r2SCAN+rVV10 gives (H₂S)(As₄S₄) in #2 (spin-paired calculation) a theoretical density of 3.06 g/cc and a cohesive energy per atom of 3.09 eV atom⁻¹.

r2SCAN+D4 gives a (010)-oriented surface of (C₁₆H₁₇ONSe)(C₁₆H₁₇O₂N) in #1 a surface energy σ of 0.09 J/m^2.

HSE06 gives Na₁₈MnV₅Cl₃₆ (sodium manganese vanadium chloride) in #2 a theoretical density of 1.99 g/cc and a formation energy ΔEcp relative to the most competing phases of 2 meV atom⁻¹.

r²SCAN predicts that intermetallic MnGa(010) in #62 has a surface energy σ of 1.01 J/m^2.

r2SCAN+U, scaled to measurement gives Mg₄(SO₄)₃(SeO₄) in #115 a r²SCAN+U emission energy Eem of Mn²⁺ of 2.59 eV.

r²SCAN predicts that BaLaInHfO₆ in #7 has a ΔHf of -3.20 eV atom⁻¹.

r²SCAN predicts that intermetallic Ho₂Ni₂Cu in #71 has a ΔHf of -0.41 eV atom⁻¹.

r2SCAN+rVV10 predicts that CsY₃Hf₂Zr₂N₈ in #166 has a bulk modulus K of 175 GPa.

RPBE gives Yb₂MgMnCo₄Ni(101) in #74 (remark: on (101), next to Co, Mg, Mn and Yb, at a higher saddle than the lowest, with the bond at 1.96 Å) a transition-state energy ETS for dissociative adsorption of N₂ with the RPBE functional of 0.43 eV.

HSE06 gives beta-TeO₃ a calculated band-gap energy of 3.01 eV. Measurements on it find a band gap of 3.1 eV (reanalysis of a published diffuse reflectance spectrum).

r²SCAN predicts that Mo₂BC(010) in #63 (remark: on (010), C next to Mo, H to C and Mo) has a r²SCAN barrier height Eb for dissociative chemisorption of gaseous CH₄ of 0.84 eV, a CH₄ dissociation barrier relative to the adsorbed molecule at the r2SCAN level of 0.93 eV and a r2SCAN transition-state energy for CH₄ dissociation of 0.84 eV.

r2SCAN+rVV10 gives Ba2La8Al2Sb2O3 in I4/mmm a ΔHf of -1.61 eV atom⁻¹.